LaYGaAl [#38]; HSE (remark: without LO-TO splitting); maximum zone-center phonon frequency (no LO-TO splitting) 274 cm^-1
Ga$_4$Se$_3$S$_5$ [#1]; GLLB-SC; harmonic average of the effective mass of holes over crystal directions 1.419 m_0
Heusler TaCo$_2$Ga, -1.2% (001) biaxial strain; r²SCAN; volume 12.8 Å³ per atom [experiment: unstrained TaCo2Ga (Fm-3m): volume 12.99 Å³/atom (diffraction)]
Hf$_2$SiGeO$_8$ [#119]; LDA; energy of mixing ΔE$_{mix}$ (reference states: HfSiO$_4$ and HfGeO$_4$, both in space group I41/amd) 6.742 meV/atom